DFT results

According to HLE17, trigonal ordered Sn0.25Si0.25Ge0.5 (space group #156) ((0001) plane strained biaxially by +3%, remaining dimensions unchanged) has a theoretical E_g of 0.00 eV.

According to HSE06, monoclinic SnPbGe3Si3 (space group #6) ((001) plane strained biaxially by +1.6%, remaining dimensions unchanged) has a theoretical E_g of 0.18 eV.

At the r2SCAN+SOC level, rhombohedral Y2In2GaN5 (yttrium indium gallium nitride) (space group #166) ((10-10)-plane biaxial strain: -2.25%) shows a theoretical E_g of 1.80 eV.

According to LDA, monoclinic Mg2Te3O (space group #4) has a theoretical E_g of 0.88 eV.

At the DD-RSH-CAM+SOC level, Mg3ZnSi2O8 (space group R-3m) (on the lattice of Mg3ZnGe2O8) shows a theoretical E_g of 7.37 eV.

According to HSE06, monoclinic Ta-Ni compound Ta5Ni (space group #12) has a theoretical E_g of 0.00 eV.

According to r2SCAN, tetragonal Sc4SiSe3 (space group #139) has a theoretical E_g of 0.00 eV.

According to HSEsol, HfZrPtSe6 (space group P3m1) (+3.38% shear strain between [11-20] and [1-100]) has a theoretical E_g of 0.46 eV.

According to B3LYP, trigonal Be3HgS3Se (space group #156) has a theoretical E_g of 2.37 eV.

At the HSE06 level, tetragonal Mg-Ag-Zn compound MgAgZn2 (space group #139) shows a theoretical E_g of 0.00 eV.

According to DD-r2SCANH, tetragonal Cs2PoBrCl5 (space group #107) has a theoretical E_g of 5.15 eV.

At the MS2 level, orthorhombic ordered CGe0.5Si3.5 (space group #44) shows a theoretical E_g of 0.00 eV.

At the HSE06 level, cubic BaY2O4 (barium yttrium oxide) (space group #227) ((110)-plane biaxial strain: +2.25%) shows a theoretical E_g of 4.73 eV.

At the GW (G0W0@HSE06) level, TeSO6 (space group R-3) shows a theoretical E_g of 3.80 eV.

According to DD-r2SCANH, tetragonal Ba4SbTe2Cl (space group #139) has a theoretical E_g of 1.66 eV.

At the r2SCAN level, BaAlGaPo4 (space group I222) shows a theoretical E_g of 0.74 eV.

At the HSE06 level, Al6As5Sb (space group P-4m2) shows a theoretical E_g of 1.73 eV.

At the r2SCAN+rVV10+SOC level, monoclinic ordered Ca2AsCl0.5Br0.5 (space group #10) shows a theoretical E_g of 1.58 eV.

According to HISS+SOC, tetragonal Ca-Ag-Al compound CaAgAl6 (space group #123) has a theoretical E_g of 0.00 eV.

At the PBEsol level, orthorhombic Ca2Zn2AsS2Cl (space group #44) shows a theoretical E_g of 0.48 eV.

When unstrained BP (F-43m) is measured, the band gap is 2.0 eV (300 K). According to HSE06, wurtzite BP (space group #186) ([11-20] axis strained uniaxially by +3%) has a theoretical E_g of 1.43 eV.

At the HSE06 level, tetragonal BaZn4Si3 (barium zinc silicide) (space group #123) shows a theoretical E_g of 0.00 eV.

According to GW (G0W0@HSE06), monoclinic Li2YScI8 (lithium yttrium scandium iodide) (space group #12) has a theoretical E_g of 4.04 eV.

At the HISS level, orthorhombic Fe3NiB2 (iron nickel boride) (space group #42) shows a theoretical E_g of 0.00 eV.

According to HSE06, trigonal WCdInF6 (tungsten cadmium indium fluoride) (space group #149) (remark: doubtful: a missing or small moment may come from starting with too little spin, or none) has a theoretical E_g of 0.00 eV.

According to MS-PBEl, tetragonal YAgOSe (space group #129) has a theoretical E_g of 1.36 eV.

According to evGW@r2SCAN, SnSiO4 (space group Cmmm) (at 10 GPa) has a theoretical E_g of 5.97 eV.

According to HSE06, monoclinic CuCdAlS3 (copper cadmium aluminum sulfide) (space group #8) ((001) plane strained biaxially by +2%, remaining dimensions unchanged) has a theoretical E_g of 1.81 eV.

At the HSE06 level, orthorhombic NaBF4 (under 1.5 GPa) shows a theoretical E_g of 10.53 eV.

At the DD-RSH-CAM level, orthorhombic Ca3MgO4 (calcium magnesium oxide) (space group #65) ([001] axis strained uniaxially by +1.6%) shows a theoretical E_g of 7.26 eV.

As measured, ZrAl2 (P63/mmc) has a band gap of 0 eV (a metal, no gap). At the HSE12s level, hexagonal Zr-Al compound ZrAl2 (space group #191) shows a theoretical E_g of 0.00 eV.

When InP (F-43m) is measured, the band gap is 1.35 eV (cubic (-43m)). According to HSE06, InP (indium phosphide) has a theoretical E_g of 1.37 eV.